compound	space group	case	method	remark	result	experimental value
columbium carbide	P-6m2	-	MACE-MPA-0 (machine-learned potential)	-	compression modulus 339 GPa	NbC (Fm-3m): bulk modulus 320 GPa (298 K, isothermal)
α-lithium metagallate	R-3m	-	HSE06@PBE	-	calculated minimum vertical band gap 5.902 eV	LiGaO2 (Pna21): band gap 5.6 eV (powder, optical band gap)
CdFeOS	R3m	uniaxial strain ∥ [0001]: -1.5%	GGA-PBE	-	magnetization M 0.95 μB per atom	-
SnSiO4	Cmmm	-1.2% isotropic strain within the (010) plane	HSEsol	-	calculated band gap 4.30 eV	-
SrCaHf2O6	P4/mmm	-	LDA	-	CBM effective mass 0.47 m_0	-
θ-tantalum(III) nitride	-	-	MS2	-	average volume per atom 10.7 Å³/atom	volume 10.78 Å³/atom (diffraction)
Sr2TiN2Br2	I4/mmm	-0.8% uniaxial strain along [001]	GGA-PBEsol	-	average volume per atom 19.4 Å³/atom	-
strontium ruthenium arsenide (SrRu2As2)	I4/mmm	uniaxial strain ∥ [100]: -2%	GGA-PBEsol	without LO-TO splitting	highest Γ-point phonon frequency 288 1/cm	-
YLuSi2O7	C2	cell parameters taken from LuInSi2O7	GGA-PBE	-	CBM effective mass 0.49 m_0	-
ScFe4Al8 intermetallic	I4/mmm	-	GGA-PBE	-	magnetization M 0.40 μB per atom	-
In8P3As5	P2	-	MACE-MPA-0+D3(BJ) (machine-learned potential)	-	elastic Debye temperature θ_D 234.9 K	-
NbS2	-	sheet	PET-OMat-S (machine-learned potential)	without LO-TO splitting	highest Γ-point phonon frequency 374 1/cm	-
tantalum niobium oxide (TaNbO5)	Cm	-	PBE0@PBE	-	calculated minimum vertical band gap 5.539 eV	-
zirconium titanium vanadium nitride (ZrTiVN3)	P3m1	uniaxial ε_[1-100] = +1.6%, ε_⊥ = 0	r²SCAN	-	density of states within about 0.2 eV of the Fermi energy 0.515 states/eV per atom; strain energy E_s 3.527 meV/atom; σ_uniaxial (tensile > 0) 7.208 GPa	-
indium(II) sulfide	P-6m2	cell parameters taken from InSe	HSE06@PBE	-	calculated minimum vertical band gap 1.031 eV	unstrained InS (Pnnm): smallest direct gap 2.45 eV (single crystal, 290 K, electroreflectance)
GaAlNP	P3m1	-	r²SCAN+D4	-	calculated band gap 0.00 eV	-